Simulation summary

## Cs3Eu2Cl9 in P-3m1
the Hubbard-I limit (on PBEsol, with multiplets scaled to measurement) results
ECT (VB → 4f): 2.38 eV
lanthanide valence in the Hubbard-I approximation: 3